Calculated properties

BiSc6Te5 [C2/m] by r²SCAN+rVV10 (remark: 99% if the elements aren't told apart) -> share of the equilibrium shape on its main form of face 66 %
InRe4C14O14I3 [P-1], (1-11) face by r²SCAN+rVV10 (remark: perhaps lowered by a distortion) -> surface energy 0.07 J/m2
NaNb2O4 (sodium niobium oxide) [Pbcm] by DFT-r2SCAN -> shear modulus 49 GPa, Young's modulus 127 GPa
L12 VPd3 by DFT-r2SCAN -> bulk modulus 185 GPa; vs experiment: VPd3 (I4/mmm): bulk modulus 180.3 GPa (ultrasonic sound velocities at 10 MHz)
SrPd2In intermetallic [P63/mmc], (0001) face by the study of adsorption in BEEF-vdW (on RPBE's structures) -> spread of the adsorption energy of H over BEEF-vdW's ensemble 0.11 eV, spread of the adsorption energy of O over BEEF-vdW's ensemble 0.44 eV, spread of the adsorption energy of H less that of O over BEEF-vdW's ensemble 0.36 eV
FeRhSb6 (iron rhodium antimonide) [C2/m], (100) face by r²SCAN+rVV10 -> surface energy 1.00 J/m2
Y3GaO6 (yttrium gallium oxide) [Cmc21] by DFT-HSE06 -> theoretical least direct gap 5.60 eV, theoretical band gap with spin-orbit coupling 5.48 eV, density 5.44 g/cm³, energy above competing phases 6 meV/atom; vs experiment: band gap 5.49 eV (powder, UV-visible absorption)
LaGdO2 (lanthanum gadolinium oxide) [R-3m] by DFT-r2SCAN -> net moment 0.00 μB/atom
ThFe4Al8 intermetallic [I4/mmm], (100) face by DFT-r2SCAN -> surface energy 1.63 J/m2
NiBe7Sn8As16 (nickel beryllium tin arsenide) [I-4] by DFT-r2SCAN -> largest atomic moment 0.84 μB, magnetisation 0.00 T, lead of parallel spins over the best other order -95 meV per magnetic atom
Ca4RhZn3 intermetallic [Pmm2] by DFT-r2SCAN -> volume 25.1 Å³/atom
La4Co2Sn5 [C2/m], (20-1) surface by DFT-r2SCAN -> adsorption energy of whole NH3 in r2SCAN -0.89 eV
NbRhGe (niobium rhodium germanide) [Pnma], (012) face by DFT-r2SCAN -> work function 4.34 eV
AlB2-type BaGa2, (10-11) face by DFT-r2SCAN -> work function 2.90 eV
Ti2Ta2NbC5 (titanium tantalum niobium carbide) [R3m], (10-110) face by DFT-r2SCAN -> adsorption energy of H by r2SCAN -0.29 eV, adsorption energy of Cl by r2SCAN -1.57 eV, adsorption energy of H less that of Cl by r2SCAN 1.28 eV
Sr2Al2O5 (strontium aluminum oxide) [Ima2], germanium substituting for aluminum (Ge_Al) by r²SCAN, against HSE06's band edges -> defect's donor level, below the conduction-band bottom 1.66 eV, defect's acceptor level, above the valence-band top 2.91 eV, defect's deepest level, from the nearer band edge 1.66 eV